First-principles data

At the r2SCAN+U+rVV10 level, Ni6Ta2Mo2O17 [R32, no. 155] shows a ΔE_f of -1.92 eV per atom.
At the r2SCAN level, an Ag3Au8(1 1 3) slab [C2/m, no. 12] shows a surface energy per unit area of 0.90 J m-2.
At the r2SCAN level, Cu27Se16 [P2, no. 3] shows a net spin moment of 0.00 Bohr magnetons per atom.
At the r2SCAN level, NiPd3Hg2Al3 [I4mm, no. 107] shows a V/N of 15.4 Å^3/atom.
At the an optimally tuned hybrid (PBE-based) level, BeAlAsTe [Pca21, no. 29] shows a tuned SR EXX fraction of 29.7 % and a Wannier spread Ω of the orbital used for tuning of 3.01 Å².
At the r2SCAN+rVV10 level, SmAgTe2 [P21/c, no. 14] shows a ΔE_f of -1.09 eV per atom.
According to r2SCAN, YAl4 [Imma, no. 74] has a net spin moment of 0.00 Bohr magnetons per atom.
At the PBEsol level, MgAl2O4 spinel [Fd-3m, no. 227] shows a shear modulus of elasticity of 98 GPa and an elastic modulus (E) of 251 GPa. Measurements on it find a shear modulus of 108 GPa and a Young's modulus of 272 GPa (294 K, impulse excitation of vibration).
At the r2SCAN+rVV10 level, NaLi10Ca4NbSi4S20 [C2] shows a shear modulus of elasticity of 20 GPa and an elastic modulus (E) of 53 GPa.
At the BEEF-vdW level, Ti2Fe4AlSb [P4/mmm] (compare: mixture) shows a BEEF-vdW formation energy of -0.361 eV per atom, a formation energy uncertainty from the BEEF-vdW ensemble of 0.067 eV per atom, a spread in the energy relative to the mixture of competing phases of 57 meV per atom and a proportion of ensemble members predicting it to be more stable than the competing-phase mixture of 93 %.
At the r2SCAN level, a MgScHfN3(1 0 -1) slab [C2/m, no. 12] shows a surface energy per unit area of 1.36 J m-2.
At the r2SCAN level, AlNbO3 [P21, no. 4] shows a crystal density of 5.16 g/cm3, a signed distance to the hull of all other phases (positive above) of 29 meV per atom and an atomization energy per atom of 6.63 eV per atom.
According to r2SCAN, a MgCuZn(2 1 1) slab [Imma, no. 74] has an electron work function of 4.14 eV.
At the r2SCAN level, LuCo2Sn [Fm-3m] shows a maximum local magnetic moment of 1.39 μ_B, a net magnetization of 0.00 T, a Fermi-level spin polarization magnitude of 0.00 % and an E(lowest non-FM order) − E(FM) of -92 meV per magnetic atom.
At the r2SCAN level, Mg2HfNi [Cmcm, no. 63] shows a bulk modulus B_0 of 65 GPa.
At the r2SCAN level, Ba3Ir2O9 [P-3m1] (remark: without LO-TO splitting) shows a maximum zone-center phonon frequency (no LO-TO splitting) of 765 cm⁻¹.